Computed values

Hf2NbNiSi4 in Pm; r2SCAN; density of states within about 0.2 eV of the Fermi energy: 0.445 states/eV per atom
tetragonal Al2CoNi in P4/mmm; MACE-MPA-0 (machine-learned potential); mean atomic volume: 11.8 Å³ per atom
monoclinic ordered In0.5Ga0.5P in Cm, under uniaxial strain of +0.75% in the [100] direction; r²SCAN+D4; calculated minimum direct band gap: 1.107 eV; vs observed: unstrained In0.5Ga0.5P (alloy, F-43m): band gap 1.9 eV (295 K)
Ga2AlAs3 in Imm2, +3% uniaxial strain along [010]; WC; calculated minimum direct band gap: 0.583 eV
orthorhombic Ta3CN2 in Ima2; PBEsol; density: 14.05 g/cm3; ⟨dNN⟩: 2.084 Å; unit cell dimension a: 5.826 Å; unit cell dimension b: 9.003 Å; unit-cell parameter c: 5.255 Å
TaVFe2 in P4/mmm; PET-OMat-S (machine-learned potential); lowest zone-centre optic mode frequency (negative when imaginary): 117.7 cm^-1
orthorhombic Pr2Mn3C6 in Cmmm; PBE; E_f: 0.25 eV atom⁻¹
orthorhombic SnPbSSe in Pmc21; rVV10; mean atomic volume: 28.0 Å³ per atom
orthorhombic CuAl2 (copper dialuminide) in Amm2, under 1.5 GPa pressure; PBEsol; unit cell dimension a: 3.985 Å; unit cell dimension b: 2.641 Å; unit-cell parameter c: 18.20 Å; density: 4.076 g/cm3; ⟨dNN⟩: 2.528 Å; mean radius of the first coordination shell around the aluminum site: 2.741 Å; vs observed: CuAl2 (θ, I4/mcm) at ambient pressure: density 4.36 g/cm³
hexagonal LiRuN in P63mc, +2.4% (0001) biaxial strain; TPSS; calculated bandgap energy: 0.35 eV
tetragonal ordered Zr0.5Ti0.5O2 in I-4m2, +1% (001) biaxial strain; PBE; calculated minimum direct band gap: 2.421 eV; vs observed: unstrained Zr0.5Ti0.5O2 (alloy, Pbcn): band gap 3.65 eV (diffuse reflectance at room temperature)
Na5PF2 in P4/mmm, at 12 GPa; r²SCAN+D3(BJ); volumetric change: -26.11 %
Na2TaNbO6 in R-3, -2% uniaxial strain along [0001]; PBE; mean transverse strain ε_trans: 0.515 %
hexagonal NiAl7 in P-6m2; PBE; mean atomic volume: 15.5 Å³ per atom
tetragonal K2La2Si3O10 in I4/mmm; MACE-MPA-0 (machine-learned potential) (remark: without LO-TO splitting); highest-frequency Γ mode without LO–TO splitting: 991 cm^-1
orthorhombic ordered SnZr0.5Ti0.5O3 in Amm2; PBE; mean atomic volume: 14.6 Å³ per atom